First-principles data

formula & space group & case & functional & result & experiment \\
\hline
HfV$_3$Si$_4$ & Pm & - & DFT-PBE & near-Fermi-level density of states (DOS, window half-width ≈ 0.2 eV) 0.755 states/eV per atom & - \\
NbMoO$_4$ & I$\bar{4}$m2 & - & BLYP & near-Fermi-level density of states (DOS, window half-width ≈ 0.2 eV) 0.373 states/eV per atom; spin polarisation in the vicinity of the Fermi level 35.94 %; largest atomic spin magnetic moment 2.029 μB & - \\
HfZrCo6B & P4mm & -3.6% biaxial strain in the (100) plane, other dimensions held & DFT-PBE & near-Fermi-level density of states (DOS, window half-width ≈ 0.2 eV) 0.697 states/eV per atom; spin polarisation in the vicinity of the Fermi level -44.40 %; largest atomic spin magnetic moment 0.724 μB; strain-induced change in total energy 49.48 meV per atom; average in-plane normal stress (+ tensile, − compressive) -19.92 GPa & - \\
D022 TiAl$_3$ & - & - & DFT (LDA) & near-Fermi-level density of states (DOS, window half-width ≈ 0.2 eV) 0.436 states/eV per atom; average Fermi velocity 4.582 10⁵ m/s & - \\
In6GaSb & P-6m2 & - & DFT-PBE & near-Fermi-level density of states (DOS, window half-width ≈ 0.2 eV) 0.537 states/eV per atom & - \\
Li$_3$SeS$_2$ & P4/mmm & at p = 20 GPa & DFT-r2SCAN & near-Fermi-level density of states (DOS, window half-width ≈ 0.2 eV) 0.217 states/eV per atom & - \\
L10 FePt & P4/mmm & +1% biaxial strain in the (001) plane & DFT (LDA) & near-Fermi-level density of states (DOS, window half-width ≈ 0.2 eV) 0.761 states/eV per atom; average Fermi velocity 4.400 10⁵ m/s; spin polarisation in the vicinity of the Fermi level -18.06 %; largest atomic spin magnetic moment 2.694 μB; strain-induced change in total energy 2.909 meV per atom; average in-plane normal stress (+ tensile, − compressive) 3.620 GPa & FePt (P4/mmm): ordered moment = 2.8 μB (for Fe, by neutron diffraction, on a bulk sample) \\
TaReS$_2$Se$_2$ & P3m1 & - & DFT (LDA) & near-Fermi-level density of states (DOS, window half-width ≈ 0.2 eV) 0.767 states/eV per atom; largest atomic spin magnetic moment 0.000 μB & - \\
PdPtS$_2$ & R3m & - & optB88-vdW & near-Fermi-level density of states (DOS, window half-width ≈ 0.2 eV) 0.585 states/eV per atom; average Fermi velocity 5.498 10⁵ m/s; arithmetic mean of the Voigt and Reuss shear moduli 26.05 GPa; Hill-averaged Young's modulus 68.92 GPa; elastic constant C$_{11}$ 128.8 GPa; elastic constant C$_{12}$ 68.97 GPa & - \\
PtCoSi & F$\bar{4}$3m & - & DFT-PBEsol & near-Fermi-level density of states (DOS, window half-width ≈ 0.2 eV) 0.539 states/eV per atom; average Fermi velocity 5.368 10⁵ m/s & - \\
AlMo & Cmmm & lattice fixed to that of WMo & DFT-r2SCAN & near-Fermi-level density of states (DOS, window half-width ≈ 0.2 eV) 0.411 states/eV per atom & - \\
B2 AgMg & - & - & DFT-PBEsol & near-Fermi-level density of states (DOS, window half-width ≈ 0.2 eV) 0.274 states/eV per atom; average Fermi velocity 13.28 10⁵ m/s; arithmetic mean of the Voigt and Reuss shear moduli 30.56 GPa; Hill-averaged Young's modulus 80.55 GPa; elastic constant C$_{11}$ 89.53 GPa; elastic constant C$_{12}$ 65.88 GPa & C11 = 85.35 GPa (beta', single crystal, 200 K), C12 = 59.3 GPa (beta', single crystal, 77 K) \\